Simulation summary

Ni2TaHf3 in Fmm2 was studied in HSE, where its volume per atom equals 17.1 Å3/atom. Within GGA-PBEsol, Ag2Al5 in C2/m is found to have a volume per atom of 16.4 Å3/atom. Within r²SCAN+rVV10, MgZn2O3 in P-3m1 is found to have a volume per atom of 9.5 Å3/atom. Zn3SeTe2 in P63mc was studied in WC, where its volume per atom equals 26.0 Å3/atom. Within GGA-PBEsol, ZnNaRb2F6 in Fm-3m is found to have a volume per atom of 15.0 Å3/atom. RhNaKRbH6 in P3m1 was studied in r²SCAN, where its volume per atom equals 17.1 Å3/atom. Within WC, AgBaO2 in P4/mmm is found to have a volume per atom of 16.5 Å3/atom. In2Ga2BAs5 in I-4m2 (+3% uniaxial strain along [110]) was studied in GFN1-xTB (tight binding), where its volume per atom equals 22.5 Å3/atom. Within r²SCAN, tetragonal rutile tin dioxide ((100) biaxial strain, ε = -3.6%) is found to have a volume per atom of 11.7 Å3/atom. Experimentally, unstrained SnO2 (P42/mnm) has a volume of 11.97 Å³/atom (diffraction). SnIn5Ni2Sr2 in C2 was studied in HSEsol, where its volume per atom equals 23.5 Å3/atom. InN (indium nitride) (uniaxial strain ∥ [1-100]: -1.5%) was studied in GGA-PBEsol, where its volume per atom equals 15.3 Å3/atom. As measured, unstrained InN (P63mc) has a volume of 15.39 Å³/atom (diffraction). Pt2NiAl in P4/mmm was studied in HSE (remark: doubtful), where its volume per atom equals 13.7 Å3/atom. Within PET-OMAD-S+D3(BJ) (machine-learned potential), Ba2GeI6 in R-3m is found to have a volume per atom of 40.9 Å3/atom. CdPd3 in R-3m was studied in LDA, where its volume per atom equals 15.1 Å3/atom. Within GGA-PBEsol, orthorhombic barium disilicide ((010) biaxial strain, ε = +0.8%) is found to have a volume per atom of 28.0 Å3/atom. Experiment gives unstrained BaSi2 (Pnma) a volume of 29.03 Å³/atom (diffraction). WVZr2 in R-3m was studied in HISS (remark: doubtful), where its volume per atom equals 19.4 Å3/atom. Within HSE, AlPd2Fe2 in R-3m is found to have a volume per atom of 14.1 Å3/atom. Ni2TaHfGe4 in P4mm was studied in PET-OMat-S (machine-learned potential), where its volume per atom equals 15.5 Å3/atom. Within SevenNet-l3i5+D3(BJ) (machine-learned potential), Al2CdZnI8 in P1 is found to have a volume per atom of 37.0 Å3/atom. Ge6STe5 in P-3m1 was studied in MACE-MPA-0 (machine-learned potential), where its volume per atom equals 25.9 Å3/atom. Within GGA-PBEsol, Sr3SSe2 in P-3m1 is found to have a volume per atom of 28.7 Å3/atom. Within rev-vdW-DF2, CuIrZr4 in Cmmm is found to have a volume per atom of 19.1 Å3/atom. Within PET-MAD-S 1.6 (machine-learned potential), Sn4Au2Pd in R-3m (uniaxial strain ∥ [0001]: +2%) is found to have a volume per atom of 23.2 Å3/atom. Pt3Si2 in R-3m was studied in MACE-MPA-0 (machine-learned potential), where its volume per atom equals 16.4 Å3/atom. Within GGA-PBEsol, NiCu2W in Pmmm is found to have a volume per atom of 12.2 Å3/atom. 1T-hafnium diselenide in P-3m1 (uniaxial strain ∥ [11-20]: -2.4%) was studied in rev-vdW-DF2, where its volume per atom equals 24.5 Å3/atom. GaLa4Mg in P4/mmm was studied in r²SCAN+D4, where its volume per atom equals 31.0 Å3/atom. Within GFN1-xTB (tight binding), GaAl5As5Sb in P3m1 is found to have a volume per atom of 22.7 Å3/atom. Within MS0, In3NAs2 in I-4m2 is found to have a volume per atom of 23.6 Å3/atom. Within TPSS, NbRu5Al4 in P4/mmm is found to have a volume per atom of 14.0 Å3/atom. Within GGA-PBEsol, GaAl2InPSb3 in Cm is found to have a volume per atom of 27.8 Å3/atom. AuPd3 in I4/mmm ((100) biaxial strain, ε = -0.75%) was studied in PET-OMat-S (machine-learned potential), where its volume per atom equals 15.9 Å3/atom.